Computed values

B2 LiMg (Pm-3m) by r2SCAN => cell volume per atom 20.2 A^3/atom
LaYO3 (P3m1), 3 + 3 superlattice by PBEsol => cell volume per atom 14.6 A^3/atom
4H-Ag (No. 194) by PBE => cell volume per atom 17.8 A^3/atom; vs measured: volume = 18.04 Å³/atom (diffraction)
LiAsSe₂ (No. 8) by PBEsol => cell volume per atom 20.6 A^3/atom; vs measured: LiAsSe2 (Cc): volume = 21.74 Å³/atom (100 K, diffraction)